Calculated properties

compound; space group; system; method; remark; result; experiment
Cr₂Al₃Cu₅O₁₀; C2/m, no. 12; -; r2SCAN+U; -; "density ρ 5.33 g/cm³; formation energy ΔEcp relative to the most competing phases 7 meV per atom"; -
Sc₃CuO₆; P3̄1m, no. 162; -; r²SCAN; -; formation energy -2.88 eV atom⁻¹; -
GaBN₂; Pm, no. 6; -; r²SCAN; -; average volume per atom 10.2 Å^3/atom; -
Sc₃LaO₆; P2₁2₁2₁, no. 19; -; r²SCAN; -; formation energy -3.80 eV atom⁻¹; -
MnFe4N5; I-4m2; -; r²SCAN; -; "density ρ 5.32 g/cm³; formation energy ΔEcp relative to the most competing phases 26 meV per atom; cohesive energy per atom 4.79 eV atom⁻¹; density of states at the Fermi level 0.17 per eV per atom"; -
AlF3; P41212; -; r²SCAN; -; formation energy -3.64 eV atom⁻¹; AlF3 (hexagonal, R-3c): formation enthalpy -1504.1 kJ/mol (298 K)
cupric oxide (CuO); P4₂/mmc, no. 131; -; r²SCAN; -; "site magnetic moment (max.) 0.57 Bohr magnetons; volume magnetization μ0M 0.00 T; energy change from FM to the most stable non-FM ordering -40 meV per magnetic atom"; CuO (C2/c): ordered moment 0.64 μB (for Cu)
Sc2CF2; P-3m1; -; r2SCAN+rVV10; -; magnetic moment per atom 0.00 μB per atom; -
Sc2ZnAl3; Fmmm; (111) surface; r²SCAN; -; surface formation energy 1.32 J/m^2; -
In₃CuPt₄; Pbam, no. 55; NM calculation; r2SCAN+rVV10; -; formation energy -0.42 eV atom⁻¹; -
CsBaBi; P4/nmm; -; r2SCAN+rVV10; -; "modulus of rigidity (G) 5 GPa; elastic modulus 13.2 GPa"; -
chromium(II) chloride (CrCl₂); I4₁/a, no. 88; -; r2SCAN+rVV10; -; "density ρ 3.00 g/cm³; formation energy ΔEcp relative to the most competing phases 16 meV per atom; cohesive energy per atom 3.56 eV atom⁻¹"; CrCl2 (Pnnm): density 2878 kg/m³, or 2.878 g/cm³ (298 K), cohesive energy 3.58 eV per atom (heats of formation)
Be₃FeH₄; P4̄3m, no. 215; (310)-oriented surface, NM calculation; GGA-PBEsol; perhaps lowered by a distortion; surface formation energy 1.11 J/m^2; -
Sc₂MgO₄; Fd3̄m, no. 227; (210)-oriented surface; r²SCAN; -; surface formation energy 1.65 J/m^2; -
Al2W3N6; P63/mcm; -; r²SCAN; -; formation energy -0.97 eV atom⁻¹; -
V₃NbO₈; C2, no. 5; -; r2SCAN+U fit to orders, Monte Carlo; -; Curie temperature TC by total-energy mapping 146 K; -
RuTi₂O₅; Cc, no. 9; -; r2SCAN+U; -; magnetic moment per atom 0.00 μB per atom; -
Ti₂HfO₅; Cmc2₁, no. 36; -; r2SCAN+U; -; average volume per atom 12.8 Å^3/atom; -
La3V4O12; P42/mmc; -; r²SCAN; -; "density ρ 5.96 g/cm³; formation energy ΔEcp relative to the most competing phases 30 meV per atom; cohesive energy per atom 6.57 eV atom⁻¹; density of states at the Fermi level 0.06 per eV per atom"; -
MnTi₂Sc; P4/nmm, no. 129; -; r²SCAN; -; "density ρ 4.73 g/cm³; formation energy ΔEcp relative to the most competing phases 72 meV per atom; cohesive energy per atom 4.15 eV atom⁻¹; density of states at the Fermi level 0.62 per eV per atom"; -
CrVH₄; P4/mmm, no. 123; -; r²SCAN; -; "density ρ 4.62 g/cm³; formation energy ΔEcp relative to the most competing phases -18 meV per atom; cohesive energy per atom 3.08 eV atom⁻¹; density of states at the Fermi level 0.23 per eV per atom"; -
MoCsO₃F; P4̄2₁m, no. 113; -; HSE; -; calculated band gap Eg 2.91 eV; -
Mo₂ZnO₅; P3m1, no. 156; -; r²SCAN; the magnetic order is undecided; site magnetic moment (max.) 1.03 Bohr magnetons; -
ZrCrO₄; I4₁md, no. 109; -; r²SCAN; -; "modulus of rigidity (G) 94 GPa; elastic modulus 246 GPa"; -